First-principles data

## LaRu2SiGeN (I4mm)
r2SCAN results
crystallographic density Dx: 7.554 g cm⁻³
mean NN distance: 2.153 Å
mean nearest-neighbour (NN) separation for silicon: 1.736 Å
mean nearest-neighbour (NN) separation for germanium: 1.865 Å

## Mg2Ga2S5 (P-3m1)
optB88-vdW results
mean atomic volume: 20.3 Å^3/atom

## tetragonal YC2, +2% [110] uniaxial strain, lateral dimensions fixed
r2SCAN results
mean NN distance: 1.677 Å
d_min(Y–first shell): 2.446 Å
largest Y–ligand distance in the first coordination shell: 2.729 Å

## PtN2O2 (R-3m), at 3 GPa
rVV10 results
remark: without LO-TO splitting
highest phonon wavenumber at q = 0 (without LO–TO splitting): 2323 cm^-1

## Cu3O (P6322), at the lattice parameters of Cu3N
HSE06 results
density of states within about 0.2 eV of the Fermi energy: 0.138 states/eV per atom

## Sc3Pd2Zn3Si (P-62m)
r2SCAN results
remark: doubtful
density of states within about 0.2 eV of the Fermi energy: 0.456 states/eV per atom

## InGa2SbN4 (R3m)
LDA results
formation enthalpy: -0.13 eV per atom

## Ta4PdPt5 (Amm2)
r2SCAN+SOC results
calculated bandgap energy: 0.00 eV

## Zr3SSeTe4 (P3m1), biaxially strained by +2% in the (0001) plane, cell otherwise fixed
PBEsol results
density of states within about 0.2 eV of the Fermi energy: 0.165 states/eV per atom

## CdSe (Cmc21)
evGW@r2SCAN results
calculated bandgap energy: 1.58 eV
observed: CdSe (P63mc): band gap 1.73 eV (bulk)

## Ta2MoSi6 (C222)
HSE06 results
calculated bandgap energy: 0.00 eV

## Mo2W5 (R-3m)
OFR2 results
mean atomic volume: 15.7 Å^3/atom

## Cu3Ag (P-6m2)
HSE06 results
Debye characteristic temperature from elastic data: 279.6 K

## NiO (P3m1)
PBEsol results
mean atomic volume: 10.6 Å^3/atom
observed: NiO (Fm-3m): volume 9.11 Å³/atom (diffraction)

## In3PAsSb (Cm)
GW (G0W0@HSE06) results
calculated lowest direct bandgap: 0.488 eV

## cubic Cu3N, (001) plane strained biaxially by +2.25%
PBEsol results
strain-induced change in total energy: 12.19 meV/atom
mean in-plane normal stress in the tension-positive convention: 6.178 GPa